Simulation summary

compound & symmetry & functional & result & observed \\
\hline
intermetallic Co$_{3}$Rh$_{5}$ & P4/mmm, No. 123 & r2SCAN & magnetization M 1.1 μB/atom & - \\
chromium oxide (CrO$_{3}$) & Ama2, No. 40 & r2SCAN+U & mean atomic volume 15 Å³/atom & volume 14.71 Å³/atom (diffraction) \\
Ra2BaBr6 & P-62m & HSE06 & calculated direct band gap 4.94 eV & - \\
bismuth manganese vanadium oxide (BiMnVO$_{5}$) & P$\bar{1}$, No. 2 & r2SCAN+rVV10 & mean atomic volume 14 Å³/atom & - \\
ideal beta-cristobalite SiO$_{2}$ & - & PBE & density 1.92 g/cc; ΔE vs. competing phases 16 meV atom⁻¹; cohesive energy of the solid 6.37 eV atom⁻¹ & density 2.2 g/cm³ (β-cristobalite, high-temperature form); SiO2 (phase not stated): cohesive energy 433 kcal/mol \\
nickel manganese vanadium oxide (Ni$_{2}$Mn$_{3}$V$_{3}$O$_{12}$) & P1, No. 1 & r2SCAN+rVV10 & largest local moment 3.73 μB; magnetization 0.71 T; absolute value of the spin polarization at E$_{F}$ 100 %; energy of the lowest non-ferromagnetic order relative to the ferromagnetic state -35 meV per magnetic atom & - \\
iron titanium oxide (FeTiO$_{3}$) & P$\bar{1}$, No. 2 & r2SCAN+U & calculated direct band gap 1.11 eV & - \\
CsGaCl4 & Pmn21 & optB86b-vdW & magnetization M 0.0 μB/atom & - \\